DFT results

2H-SiC (10$\bar{1}$0), H-capped slab of thickness 8.0 Å by PBEsol+D3 -> ionization energy 4.96 eV
fluorite-type NiSi$_{2}$ (111), 12.6 Å slab by DFT (PBE) -> density of states within about 0.2 eV of the Fermi level 0.322 states/eV per atom
monoclinic Ga2S3 [Cc], (010) surface, 6.3 Å film by DFT-LDA -> surface energy 0.58 J/m2
WNb$_{3}$ [Pmmm], Nb-site Ta ($\mathrm{Ta_{Nb}}$) (site 1 of 3), biaxially strained by -0.8% in the (100) plane ({110} in cubic notation), 8.33% replaced by tantalum by DFT (PBEsol) -> density of states within about 0.4 eV of the Fermi level 0.991 states/eV per atom
FeCo$_{2}$Ni [P4/mmm] by AM05 -> density of states within about 0.4 eV of the Fermi level 1.048 states/eV per atom, spin polarisation near the Fermi level -36.74 %, largest spin moment on one atom 2.558 μB
MgCdZn$_{2}$Te$_{4}$ (010) [Cm], 6.7 Å slab by WC -> electron affinity 3.59 eV
WMoS$_{3}$Se [Pm] by PBE+D3(BJ) -> volume 17.9 Å³/atom
Sc$_{3}$CuS$_{3}$TeSe [P$\bar{6}$] by DFT (PBE) (remark: doubtful) -> mean electron effective mass 1.44 m_e
rutile (TiO$_{2}$) by DFT (PBEsol) -> volume 10.4 Å³/atom; vs experiment: volume = 10.41 Å³/atom (diffraction)
Heusler FeCo2In [Fm-3m], (110) surface, 8.3 Å film by DFT (PBEsol) -> surface energy 1.85 J/m2
tetragonal AgO, neutral Ag monovacancy ($\mathrm{V_{Ag}}$) (2-fold site), 32-site supercell, μ_Ag at the Ag-rich limit by DFT (PBE) (remark: doubtful: it includes the strain energy of another functional's geometry) -> formation energy 0.85 eV
BiSbS$_{3}$ [P2$_{1}$/m], atomically thin sheet, 2L by PBE+D3(BJ) -> ionization energy 5.85 eV
Zn$_{3}$S$_{2}$Se (100) [Imm2], 3.9 Å slab by PBE+D4 -> ionization energy 5.98 eV
Pb$_{6}$Te$_{2}$SSe$_{3}$ [Cm] by DFT (PBE) (remark: doubtful) -> mean electron effective mass 0.20 m_e
NiAgIn4 [I422], (100) surface, 13.3 Å film by DFT (PBEsol) -> work function 4.03 eV
NiAs-type SnCu (10$\bar{1}$0), 14.1 Å slab by DFT (PBE) (remark: doubtful: it includes the strain energy of another functional's geometry) -> surface energy 0.98 J/m2
GaAl$_{4}$As$_{5}$ (100) [Imm2], 4.1 Å slab by DFT (PBE) -> electron affinity 3.65 eV
GeSnO$_{4}$ [P2$_{1}$/c] by rigid-ion Morse (force field) -> volume 10.6 Å³/atom
HfZr$_{4}$N$_{5}$ [I4/m], N-site C ($\mathrm{C_{N}}$) (next to 2 Hf and 4 Zr), substitution level 1/20 by PW91 -> density of states within about 0.4 eV of the Fermi level 0.310 states/eV per atom
SnCuO2 [P4mm], sheet, 2 layers by PBE+D3(BJ) (remark: doubtful) -> density of states within about 0.2 eV of the Fermi level 0.327 states/eV per atom
Pt2Sn3 [P63/mmc], neutral H interstitial, 30-atom cell, Pt-rich by PET-MAD-S 1.6 (machine-learned potential) -> formation energy 0.84 eV
Ca$_{2}$CuO$_{3}$ (001) [Immm], 12.0 Å slab by DFT (PBEsol) -> mean distance to the nearest neighbour 2.054 Å, distance between the film's outermost nuclei 9.890 Å, shortest distance between two atoms 1.891 Å
Sr$_{2}$HfZrO$_{6}$ [I4/m] by optB88-vdW (remark: doubtful: it includes the strain energy of another functional's geometry) -> formation energy -3.74 eV/atom
Si2CGe [R3m], P substituting for C, 1 in 7 by DFT (PBEsol) -> mean distance from the doped site to its 4 nearest neighbours 2.370 Å